Calculated properties

PBEsol gives MgTl2Se4 (P-42m, no. 111) a ΔEf of -0.43 eV per atom.
r2SCAN predicts that TaPt5 (C2/m) has a ΔEf of -0.56 eV per atom.
optB86b-vdW predicts that Ce2ZrO6 (P-3m1, no. 164) (remark: doubtful: it includes the strain energy of another functional's geometry) has a ΔEf of -3.65 eV per atom.
PBEsol0 gives ScTiNO2 (Imma, no. 74) a calculated direct band gap of 1.532 eV and a median ħω of optical transitions of 6.022 eV.
PBEsol+D3(BJ) gives Ga2AlP3 (Cm, no. 8) (under biaxial strain of +2% in the (010) plane) a direction-averaged hole mass mh (harmonic mean) of 0.282 m_0.
PBEsol gives CoPdFe (Imm2) a magnetic moment of 1.58 μB/atom.
HSE06 gives Ba3SrRh2O9 (P-3m1) (at 3 GPa) a largest atomic spin magnetic moment of 1.194 μ_B.
As measured, CuInS2 (I-42d) at ambient pressure has a volume of 21.04 Å³/atom (diffraction). r2SCAN gives roquesite (copper indium sulfide) (P = 6 GPa) an average volume per atom of 19.8 Å³ per atom.
LDA predicts that RbHg2ScTe4 (I222, no. 23) has a ΔEf of -0.56 eV per atom.
PBEsol gives Y2TiIrSi2 (P-4m2, no. 115) a calculated band gap of 0.00 eV.
MACE-MPA-0+D3(BJ) (machine-learned potential) gives C2H8NO2P (P21/c, no. 14) (remark: doubtful: it relaxed to a cell whose proportions differ from the given one's by over 8%) an average volume per atom of 8.7 Å³ per atom.
RPA@r2SCAN predicts that AuAlSiSe4 (I-4, no. 82) has a ΔEf of -0.57 eV per atom.